Simulation summary

Compound; Symmetry; Case; Method; Remark; Result; experimental value
AlCl₃; R-3c, no. 167; -; DFT-PBE; -; cell volume per atom 21.2 Å³/atom; AlCl3 (C2/m): volume 22.09 Å³/atom (diffraction)
Ti₂W₂RuCu₃; I4mm, no. 107; -; MACE-MPA-0 (machine-learned potential); -; cell volume per atom 14.4 Å³/atom; -
RuPdPtNi; Pmmm, no. 47; -; DFT-PBEsol; -; "electronic DOS in a window of about ±0.2 eV centered on the Fermi energy 1.516 states/eV per atom; mean carrier speed at the Fermi energy 2.958 10⁵ m/s"; -
TaWRh3Cu; R3m; -; MACE-MPA-0 (machine-learned potential); -; enthalpy of formation 0.03 eV atom⁻¹; -
SnSi₂N₄; P2₁/m, no. 11; -; PET-OMAD-S (machine-learned potential); -; cell volume per atom 12.4 Å³/atom; -
PtPb₄C₄Sn; P3m1, no. 156; -; PET-OMat-S (machine-learned potential); -; bulk modulus B0 79 GPa; -
Ba2MnB2O6; R-3m; -; PBE+U; -; "lattice parameter a 5.449 angstrom; c-axis length 17.11 angstrom"; -
perovskite SrCoO₃; -; no spin; DFT-PBE; -; cell volume per atom 11.1 Å³/atom; SrCoO3 (Pm-3m): volume 11.23 Å³/atom (diffraction)
SiH; P-3m1, no. 164; -; HSE06@PBE; -; theoretical band gap 2.70 eV; -
CSi₅; Imm2, no. 44; -; DFT (r2SCAN); -; electronic DOS in a window of about ±0.2 eV centered on the Fermi energy 0.054 states/eV per atom; -
HfTiS₄; P-3m1, no. 164; +2.4% uniaxial strain along [0001]; PET-MAD-S 1.6+D3(BJ) (machine-learned potential); -; cell volume per atom 21.2 Å³/atom; -
GaBAs₂; R3m, no. 160; -; DFT (r2SCAN); -; "lattice parameter a 3.695 angstrom; c-axis length 18.39 angstrom; volumetric mass density 5.278 g cm⁻³; mean nearest-neighbour (NN) spacing 2.178 angstrom"; -
1T-CrS₂; -; -1.2% uniaxial strain along [1-100]; rev-vdW-DF2; -; "electronic DOS in a window of about ±0.2 eV centered on the Fermi energy 0.667 states/eV per atom; mean carrier speed at the Fermi energy 2.643 10⁵ m/s; spin polarisation near the Fermi level 85.90 %; maximum atom-resolved spin moment 2.286 μB; elastic strain energy 0.962 meV/atom; σ (uniaxial, tension positive) -1.403 GPa"; -
L12 Ni3Fe; Pm-3m; -; LDA (VWN); doubtful; mean carrier speed at the Fermi energy 3.056 10⁵ m/s; -
Al₃PAs₂; P3m1, no. 156; +1.2% biaxial strain in the (0001) plane; GFN1-xTB (tight binding); -; "elastic strain energy 2.631 meV/atom; mean in-plane normal stress in the tension-positive convention 1.596 GPa"; -
Ti₂NBr; P-6m2, no. 187; -; DFT-PBE; -; "lattice parameter a 3.084 angstrom; c-axis length 6.681 angstrom; volumetric mass density 5.724 g cm⁻³; mean nearest-neighbour (NN) spacing 2.326 angstrom"; -
Li₁₆Nb₂N₈O; R-3, no. 148; -0.75% biaxial strain in the (11-20) plane; DFT-PBE; -; "lattice parameter a 5.950 angstrom; c-axis length 25.26 angstrom; volumetric mass density 2.717 g cm⁻³; mean nearest-neighbour (NN) spacing 2.005 angstrom; min. O–1NN distance 1.958 angstrom; distance from oxygen to the furthest atom in its first coordination sphere 2.047 angstrom"; unstrained Li16Nb2N8O (R-3): a = 5.984 Å (single crystal, single-crystal diffraction)
VTa2NbS8; Pmmm; -; DFT-PBEsol; -; "volumetric mass density 5.526 g cm⁻³; mean nearest-neighbour (NN) spacing 2.378 angstrom; lattice parameter a 3.279 angstrom; cell parameter along the b axis 8.331 angstrom; c-axis length 8.384 angstrom; average distance from the S site to its 3 nearest neighbors 2.404 angstrom"; -
H₂MnFeO₄; Pmc2₁, no. 26; at 4 GPa; SCAN; -; magnetic moment per atom 0.12 μ_B/atom; -
InGaPSb; R3m, no. 160; +1.5% biaxial strain in the (0001) plane; PBE0; -; theoretical smallest valence-to-conduction band gap at the same k-point 1.250 eV; -
Ti₂MoAlC₂; P6₃mc, no. 186; -; PET-OMat-S (machine-learned potential); -; wavenumber of the lowest-lying optical phonon at the Brillouin zone centre (negative if imaginary) 69.68 1/cm; -
WMoS₂Se₂; P-6m2, no. 187; -; GFN1-xTB (tight binding); -; bulk modulus B0 54 GPa; -
SrAl₂PbO₆; P4/mmm, no. 123; at 2 GPa; DFT (r2SCAN); -; "lattice parameter a 3.773 angstrom; c-axis length 7.447 angstrom; volumetric mass density 6.965 g cm⁻³; mean nearest-neighbour (NN) spacing 2.026 angstrom; average distance from the Al site to its 6 nearest neighbors 1.879 angstrom"; -
HfSnS₂Se₂; P3m1, no. 156; -; rVV10; -; enthalpy of formation -0.93 eV atom⁻¹; -